## WTe₂ (tungsten(IV) telluride), 2D sheet, in-plane uniaxial ε = -0.8%, ⊥ shortest lattice translation
HSE06@PBE results
remark: doubtful: the step to a band edge, which was taken from another method's bands, may not hold here
theoretical band gap Eg: 1.72 eV

## CuInW₂O₈ (C2/c, monoclinic), -2.4% isotropic strain within the (100) plane
DFT (PBEsol) results
theoretical band gap Eg: 0.69 eV

## AsPN₂Cl₄ (Cm, monoclinic)
HSE06 hybrid DFT results
theoretical band gap Eg: 4.08 eV

## cubic perovskite lead metastannate, at p = 5 GPa
HSE06 hybrid DFT results
theoretical band gap Eg: 3.45 eV
measured: PbSnO3 (Fd-3m) at ambient pressure: band gap = 2.8 eV (powder, UV-vis diffuse reflectance)

## ordered Cd₀.₅Zn₀.₅Te (P4̄m2, tetragonal), uniaxially strained by +0.8% along [001]
PBEsol+D3(BJ) results
theoretical band gap Eg: 1.11 eV

## KNaH₄N₂ (Pm, monoclinic)
PW91 results
theoretical band gap Eg: 1.90 eV

## 1T-stannic selenide
GW (G₀W₀@PBE) results
theoretical band gap Eg: 0.80 eV
measured: band gap = 1.0 eV (CdI2 type (C6), indirect)

## LaYTa2O8 (C2), -1.6% biaxial strain in the (100) plane
DFT (PBEsol) results
theoretical band gap Eg: 3.97 eV

## NbMoS3Se (P3m1), at 2 GPa
rev-vdW-DF2 results
theoretical band gap Eg: 0.00 eV

## ordered InP₀.₅Sb₀.₅ (R3m, rhombohedral), uniaxially strained by -1.5% along [0001]
r2SCAN meta-GGA results
theoretical band gap Eg: 0.00 eV

## CoAg2Cu5 (P3m1), -1.5% uniaxial strain along [1-100]
DFT (PBE) results
theoretical band gap Eg: 0.00 eV

## K₂GeF₆ (potassium germanium fluoride) (P3̄m1, trigonal), uniaxially strained by -1.5% along [0001]
HSE06@PBE results
theoretical band gap Eg: 8.47 eV

## K₂S₂O₄ClF (Pm, monoclinic), -3% strain along the [100] axis, no transverse cell relaxation
HSE06@PBE results
theoretical band gap Eg: 2.56 eV

## Al4TeSe2S (P3m1)
HSE06@PBE results
theoretical band gap Eg: 1.30 eV

## orthorhombic perovskite cadmium metastannate, uniaxially strained by +0.75% along [010]
HSE06@PBE results
theoretical band gap Eg: 2.46 eV
measured: unstrained CdSnO3 (Pnma): band gap = 3.0 eV (powder)

## ordered Fe₂Sb₀.₅P₀.₅ (P4mm, tetragonal)
DFT (PBE) results
theoretical band gap Eg: 0.00 eV

## ordered CdSe₀.₅Te₀.₅ (P3m1, trigonal)
HSE06@PBE results
theoretical band gap Eg: 0.80 eV

## ordered W₀.₅Mo₀.₅O₃ (Imma, orthorhombic), +5.4% shear, axes [010] and [001]
PBE0@PBE results
theoretical band gap Eg: 2.39 eV

## Mn₂CO (P6̄m2, hexagonal)
DFT (PBE) results
theoretical band gap Eg: 0.00 eV

## Ba₂HfReO₆ (P4/mmm, tetragonal), +3.38% shear, axes [110] and [001]
SCAN results
theoretical band gap Eg: 0.00 eV

## In₂Ga₂SSe₃, 2D sheet
HSE06@PBE results
theoretical band gap Eg: 2.41 eV

## InBAsSb (Pmm2, orthorhombic)
r2SCAN+rVV10 results
theoretical band gap Eg: 0.00 eV

## ordered In₀.₅Ga₁.₅O₃ (Cm, monoclinic), -1.6% isotropic strain within the (100) plane
HSE06@PBE results
theoretical band gap Eg: 3.23 eV
measured: In0.5Ga1.5O3 (alloy, monoclinic beta-Ga2O3 type (dominant), C2/m): band gap = 4.55 eV (film)

## In₂GaSe₃, 2D sheet
DFT (PBEsol) results
theoretical band gap Eg: 1.63 eV